Simulation summary

MACE-MPA-0 (machine-learned potential) run on tetragonal LiBaGaP₂ (#119) (remark: without LO-TO splitting) finished: maximum zone-center phonon frequency (no LO-TO splitting) = 341 cm^-1
DFT (PBEsol) run on tetragonal FeNiB₂ (#119), Cu at the Ni position, 25% Cu-doped finished: density of states N(E) averaged over approximately E_F ± 0.4 eV = 0.536 states/eV per atom, spin polarization near the Fermi level = -24.72 %, net spin magnetic moment per cell = 2.037 μB, maximum local spin moment = 0.621 μB
DFT (PBEsol) run on Sc3AlO6 (R3), neutral F interstitial, 40-atom cell finished: maximum host-atom displacement = 0.208 angstrom
DFT (PBE) run on corundum-type In₂O₃ (10-11) (#167), t_film = 9.2 Å finished: mean nearest-neighbor separation = 2.078 angstrom, distance between the top and bottom atomic planes of the slab = 8.933 angstrom, min. internuclear distance = 2.003 angstrom
PW91 run on ZrVS4, sheet finished: density of states N(E) averaged over approximately E_F ± 0.4 eV = 0.465 states/eV per atom, spin polarization near the Fermi level = 87.85 %, maximum local spin moment = 1.186 μB
MACE-MPA-0+D3(BJ) (machine-learned potential) run on orthorhombic Ge₂N₂O (#36) finished: bulk modulus B_0 = 85 GPa
DFT (r2SCAN) run on hexagonal FeCo₂ (11-20) (#187), t_film = 7.3 Å (remark: doubtful: it includes the strain energy of another functional's geometry) finished: surface energy σ = 1.77 J/m2
DFT (LDA) run on Sc2AlN3 (I4/mmm), neutral Sc vacancy, 30-atom cell, from the pure elements (remark: doubtful: it includes the strain energy of another functional's geometry) finished: defect formation energy = 9.48 eV
LAK run on SnGe7 (Pmm2), Sb substituting for Sn, 1 in 4 (remark: doubtful) finished: density of states N(E) averaged over approximately E_F ± 0.4 eV = 0.121 states/eV per atom
DFT (r2SCAN) run on orthorhombic AgTlTe (010) (#62), t_film = 9.9 Å (remark: doubtful: it includes the strain energy of another functional's geometry) finished: surface energy σ = 0.28 J/m2
MACE-MPA-0 (machine-learned potential) run on Mg5ZnO6 (P2/m), neutral O vacancy (site 3 of 4), 24-atom cell, from the pure elements finished: defect formation energy = 5.98 eV
HSE06@PBE run on wurtzite CdTe (P63mc), (10-10) surface, 12.1 Å film finished: theoretical minimum direct band gap = 1.824 eV; vs lab value: CdTe (P63mc): band gap 1.47 eV (film, UV-Vis absorption)